Simulation summary

formula, space group, system, experiment, functional, result
CoNb5Hf2, No. 123, -, -, r2SCAN, total magnetic moment per atom 0.07 Bohr magnetons per atom
Zr3BeB5, R32, -, -, r2SCAN, total magnetic moment per atom 0.00 Bohr magnetons per atom
Sn2HfS4(1 2 0), No. 55, -, -, r²SCAN+rVV10, specific surface energy 0.24 J/m^2
HfGeS4, No. 62, -, -, HSEsol, total magnetic moment per atom 0.00 Bohr magnetons per atom
β-antimony tribromide, -, -, -, r²SCAN+rVV10, shear modulus G 6 GPa; E 15 GPa
beryllium silicon nitride (BeSiN2), No. 115, -, BeSiN2 (Pna21): volume 8.36 Å³/atom (diffraction), "r²SCAN, at 300 K with vibrations", r2SCAN volume at 300 K including vibrational effects 8.37 Å³/atom
Zr3B4Se, R-3m, -, -, r2SCAN, mass density 6.56 g/cm3; E_coh per atom 6.61 eV per atom; DOS at E_F 0.204 per eV per atom
Nb2Ti3C3N2(10-13), No. 186, -, -, r2SCAN, specific surface energy 2.48 J/m^2
CaGe, No. 63, -, -, PBEsol, compression modulus 51 GPa
BeZnTe2, No. 122, temperature: 300, -, Boltzmann equation in r²SCAN+rVV10, "mean phonon thermal conductivity κ_ph at 300 K calculated using r2SCAN with van der Waals corrections 16.8 W/mK; minimum over directions of the lattice thermal conductivity κ_l at 300 K from r2SCAN Boltzmann transport 15.89 W/mK; r2SCAN Boltzmann-transport lattice thermal conductivity anisotropy (highest/lowest direction) at 300 K 1.08; mean phonon Γ/ω at 300 K (r2SCAN BTE) 0.50 %; relative coherence contribution to the lattice thermal conductivity at 300 K (BTE, r2SCAN) 1.00 %"
Ga2NaAs2, No. 166, -, -, r2SCAN, compression modulus 46 GPa
AgGaSnSiP4, I-4, -, -, HSE06, calculated band gap 1.25 eV